ordered Zr0.5Ti0.5SnS4 in P2/m / vdW-DF-cx / volume 21.8 Å³/atom
CoLiOSe in R3m / DFT (PBEsol) / lattice constant a 3.148 Å / lattice constant c 17.28 Å / density 5.402 g/cm³ / mean distance to the nearest neighbour 2.078 Å / shortest distance from Co to its first shell of neighbours 2.136 Å / longest distance from Co to its first shell of neighbours 2.234 Å
TaVC2 in P4/mmm / DFT-LDA / volume 9.9 Å³/atom
PtSSe, nanosheet / DFT (PBE) (remark: doubtful) / ionization energy 6.32 eV
Al2GaP3 in P-3m1 / DFT (PBE) / energy of formation -0.23 eV/atom
VAlN2H in P-6m2, +2% biaxial strain in the (0001) plane, other dimensions held / DFT (PBEsol) / mean distance to the nearest neighbour 1.842 Å / shortest distance from V to its first shell of neighbours 2.056 Å / longest distance from V to its first shell of neighbours 2.056 Å
Sn2Co3Mn3 in Amm2 / r2SCAN meta-GGA / density of states within about 0.2 eV of the Fermi level 0.550 states/eV per atom / spin polarisation near the Fermi level -33.54 % / largest spin moment on one atom 3.660 μB
ordered Ga0.75Al0.25As in Amm2, at 4 GPa / DFT (PBE) / lattice constant a 4.003 Å / lattice constant b 7.999 Å / lattice constant c 11.29 Å / density 4.921 g/cm³ / mean distance to the nearest neighbour 2.445 Å / shortest distance from Al to its first shell of neighbours 2.439 Å
ReMoSe4 in Cm, -1.2% uniaxial strain along [100] / rev-vdW-DF2 / longest distance from Re to its first shell of neighbours 2.546 Å / mean transverse strain 0.172 %
VYO3 in Imma, +1% uniaxial strain along [010] / DFT (PBEsol) / volume 11.1 Å³/atom; vs lab value: unstrained VYO3 (Pnma): volume 11.14 Å³/atom (diffraction)
CsPbF3 in Pm-3m, on the lattice of CsCaF3 / DFT (PBEsol) / mean distance to the nearest neighbour 2.432 Å / mean distance from the Pb site to its 6 nearest neighbours 2.246 Å
SnCdPSb in R3m / PBE+D3(BJ) (remark: doubtful: it includes the strain energy of another functional's geometry) / energy of formation -0.01 eV/atom
Ti5NbN6 in P-3m1 / GFN1-xTB (tight binding) (remark: without LO-TO splitting) / top optical phonon 467 cm-1
tetragonal RuSrO3 in I4/mcm / HSE06 hybrid DFT / net moment 0.40 μB/atom; vs lab value: RuSrO3 (orthorhombic): saturation moment per atom 0.28 μB (low temperature)
AlB5N6 in Amm2 / GFN1-xTB (tight binding) (remark: doubtful: it relaxed to a cell whose proportions differ from the given one's by over 8%) / volume 11.0 Å³/atom
NbVC2 in P-6m2 / DFT (PBE) / volume 12.0 Å³/atom
GaPd4Co in Pnma / DFT (PBE) / largest spin moment on one atom 1.870 μB
Zr2SrPbO6 in Pmm2 / r2SCAN meta-GGA / energy of formation -3.13 eV/atom
TiTaSi4 in Amm2 / DFT (PBE) / density of states within about 0.2 eV of the Fermi level 0.458 states/eV per atom
TaLi7O6 in R3 / r2SCAN+SOC / calculated smallest direct gap 5.172 eV
BScN2 in P-4m2 / DFT (PBEsol) / energy of formation -0.84 eV/atom
PtSe2, nanosheet / r2SCAN meta-GGA / ionization energy 6.03 eV
beta-P4S5, +1.5% uniaxial strain along [001] / GLLB-SC (remark: doubtful) / mean electron mass 0.91 m_e
ordered HfS0.5Se1.5 in P3m1, -1.5% biaxial strain in the (0001) plane / optB88-vdW / calculated smallest direct gap 1.254 eV; vs lab value: unstrained HfS0.5Se1.5 (alloy, P-3m1): band gap 1.35 eV (300 K, optical absorption edge)
ZnAl2Se4 in I-42m / DFT (PBE) / density 4.186 g/cm³ / mean distance to the nearest neighbour 2.442 Å / lattice constant a 5.493 Å / lattice constant c 11.44 Å / mean distance from the Al site to its 4 nearest neighbours 2.434 Å; vs lab value: ZnAl2Se4 (chalcopyrite type, I-4): density 4.37 g/cm³
NiCu3As2 in P-4m2, on the lattice of PtCu3As2 / WC / density of states within about 0.2 eV of the Fermi level 0.453 states/eV per atom
MnCoPb in F-43m / DFT (PBEsol) / net moment 1.14 μB/atom
InSn3 in Fm-3m, +0.8% uniaxial strain along [111] / DFT-LDA (remark: doubtful) / mean Fermi velocity 10.72 10⁵ m/s
ordered Cd0.2Hg0.8Se in R3m / DFT (PBE) / energy of formation -0.31 eV/atom
BaGe in Cmcm / DFT (PBE) / volume 33.5 Å³/atom; vs lab value: volume 32.45 Å³/atom (diffraction)
BaSrHf2O6 in P4/mmm / DFT (PBE) / density 7.764 g/cm³ / mean distance to the nearest neighbour 2.248 Å / lattice constant a 4.170 Å / lattice constant c 8.339 Å / mean distance from the Hf site to its 6 nearest neighbours 2.085 Å
TaHf2ZrSi8 in C222 / PET-OMat-S (machine-learned potential) / volume 15.9 Å³/atom